Simulation summary

[revTPSS] AlAs, (110) film, about 14 Å thick, with N for the outermost As: electron affinity = 4.58 eV
[PBE] Pt2Rh, (0001)-oriented film, slab thickness ca. 14 Å, Miller indices {111} in the underlying cubic lattice, Au substitution at the outermost Pt positions: work function φ = 5.18 eV
[PBE] cubic strontium fluoride, (111) slab, 10.2 Å slab: VBM depth below vacuum = 7.66 eV; vs measured: SrF2 (Fm-3m): ionisation energy 10.96 eV (printed as work function, counted from valence band top)
[HSE06] Na2CoGaO4 [C2/m]: calculated minimum direct energy gap = 4.446 eV
[r2SCAN] Li2N2S3O3 [C2] (remark: doubtful: it includes the strain energy of another functional's geometry): E_form = -0.44 eV per atom
[MACE-MPA-0 (machine-learned potential)] Ta3WO8 [C2/m] (remark: doubtful: it relaxed to a cell whose proportions differ from the given one's by over 8%): volume per atom = 12.2 Å³/atom
[r2SCAN] ordered Sn0.5Ge0.5, (100)-oriented film, ~11 Å thick, outermost Sn replaced by Pb: density of states within about 0.2 eV of the Fermi energy = 0.376 states/eV per atom
[rev-vdW-DF2] Fe2PCl [P4mm], nanosheet, 1-layer (remark: doubtful): density of states within about 0.2 eV of the Fermi energy = 0.724 states/eV per atom
[SCAN] strontium orthotitanate (Sr2TiO4) [Fmmm], point defect v_{Sr}^×, biaxially strained by -2% in the (110) plane (ordered-cell indices), supercell of 35 atoms: cell spin magnetic moment = 2 Bohr magnetons, maximum local spin moment = 0.199 Bohr magnetons
[r2SCAN] AlN [F-43m], (110) surface, 4.6 Å film (remark: doubtful: it includes the strain energy of another functional's geometry): specific surface energy = 2.63 J m⁻²
[PBE] Y3AlF12 [Im-3m]: E_form = -4.00 eV per atom
[PBE] InN, (11-20) film, about 7 Å thick, with Ga for the outermost In: mean distance to the closest neighbouring atom = 1.954 angstrom, distance between the outermost atomic planes = 4.861 angstrom, substituent–host NN distance in the slab = 1.870 angstrom
[PBEsol] ordered AgCl0.5Br0.5 [R-3m]: volume per atom = 21.5 Å³/atom
[PBEsol] HfNiSi2 [Pmn21]: volume per atom = 13.8 Å³/atom
[vdW-DF-cx] HfTeS2 [P21/m], nanosheet, 1-layer (remark: doubtful): density of states within about 0.2 eV of the Fermi energy = 0.132 states/eV per atom
[HSE06@PBE] zinc silicon nitride (ZnSiN2) [R3m], (11-20) slab, 4.6 Å slab: calculated energy gap = 2.26 eV
[PBEsol] rutile-type ZrO2 [P42/mnm], F substituting for O, under +1% of biaxial strain in the (001) plane, 25% F: lattice parameter a = 4.902 angstrom, average bond length at the dopant site (3 nearest neighbors) = 2.207 angstrom, lattice volume change on a per-atom basis = 1.387 %
[r2SCAN+D3(BJ)] ordered HfSnS1.5Se2.5 [Cm], nanosheet, 2-layer stack (remark: doubtful): electron affinity = 5.19 eV
[PBEsol] rhombohedral gallium fluoride: calculated minimum direct energy gap = 4.662 eV; vs measured: band gap 9.8 eV
[LDA] Al [Fm-3m], (111) surface, 16.2 Å film: density of states within about 0.2 eV of the Fermi energy = 0.415 states/eV per atom
[LDA] NbSn2S6 [P-3m1], Cl substituting for S (site 1 of 3), 1 in 24: density of states within about 0.4 eV of the Fermi energy = 0.354 states/eV per atom
[PBE] ordered W0.375Mo0.625 [C2/m]: density of states within about 0.4 eV of the Fermi energy = 0.573 states/eV per atom
[vdW-DF-cx] boron phosphide (BP) [P63/mmc]: volume per atom = 15.9 Å³/atom; vs measured: BP (F-43m): volume 11.77 Å³/atom (diffraction)
[PBE] AlCu [R-3m], (11-20) slab, 9.7 Å slab: specific surface energy = 1.10 J m⁻²